Formula, Symmetry, System, Method, Remark, Result, expt.
InAl2P2As, P3m1, -, PET-MAD-S 1.6 (machine-learned potential), -, single-crystal elastic constant C44 33.12 GPa, -
NaMoO2(11-20) surface, R-3m, 5.6-Å-thick slab, r²SCAN, doubtful: it includes the strain energy of another functional's geometry, surface energy σ 0.95 J m-2, -
Ga2AlPSb2, P3m1, "Se substituting for Sb (next to 1 Al and 3 Ga), 1 in 8", GGA-PBEsol, -, average DOS within approximately ±0.4 eV of the Fermi level 0.177 states/eV per atom, -
ordered Zr0.5Ti0.5SSe, P3m1, "neutral vacant S site (Vac_S) (next to 3 Ti), (0001) biaxial strain ε = -3%, 24-atom cell, relative to the pure elements", SevenNet-l3i5+D3(BJ) (machine-learned potential), -, ΔE_f 2.93 eV, -
Ge3C, P-6m2, "(11-20) surface, 9.1 Å film", GGA-PBE, doubtful, average DOS within approximately ±0.2 eV of the Fermi level 0.117 states/eV per atom, -
B20 MnSi(001) surface, -, 6.8-Å-thick slab, GGA-PBE, -, average DOS within approximately ±0.2 eV of the Fermi level 0.604 states/eV per atom; spin polarization around the Fermi energy -30.24 %; highest spin magnetic moment among all atomic sites 2.685 μ_B, -
alpha-quartz SiO2(0001) surface, P3_121, 9.2-Å-thick slab, Vashishta (force field), -, surface energy σ 0.35 J m-2, "SiO2 (quartz, P3121): mean surface energy = 0.78 J/m² (powder)"
ordered K0.5Na0.5ZnF3, Fm-3m, -, SCAN, doubtful: the cell and its end members may not have kept one structure, ΔE_mix vs. Pm-3m KZnF3 and Pm-3m NaZnF3 3.986 meV/atom, -
PbSeO3, P2_1/m, "sheet, layer count 1", rev-vdW-DF2, -, electron affinity (EA) 2.53 eV, -
PdSeS, P21/c, -, GGA-PBEsol, -, lowest Γ-point phonon frequency excluding acoustic modes (imaginary reported as negative) 31.65 cm⁻¹, -
Bi3SbSe3Te3, Pm, "sheet, 2 layers", PBE+D3(BJ), -, effective mass of electrons 0.11 m0, -
ordered Mg0.25Zn0.75O, I-42m, "neutral antisite Mg on the Zn sublattice (Mg_Zn) (site 1 of 2), 32-atom simulation cell, +2.4% equibiaxial strain parallel to (001)", HSE06@PBE, -, calculated largest energy gap near the Fermi level 3.151 eV; calculated E_LUMO − E_HOMO 3.151 eV, "Mg0.25Zn0.75O (alloy, wurtzite, P63mc): band gap = 3.8 eV (film, 300 K, optical absorption)"
La2HgCuSb4, P-4m2, -, GGA-PBE, doubtful, average DOS within approximately ±0.4 eV of the Fermi level 0.254 states/eV per atom, -
ordered Si0.375Ge0.625, P-43m, -, r²SCAN, -, mean atomic volume 21.8 Å³ per atom, -
beta-PtI2, P2_1/c, -, HSE06@PBE, -, calculated smallest direct gap 1.829 eV, -
ordered Mg0.5Zn0.5Si0.5Ge0.5O3, R3, -, GGA-PBE, -, polycrystalline transverse sound velocity 4.012 km/s; θ_D from the mean sound velocity 624.6 K, -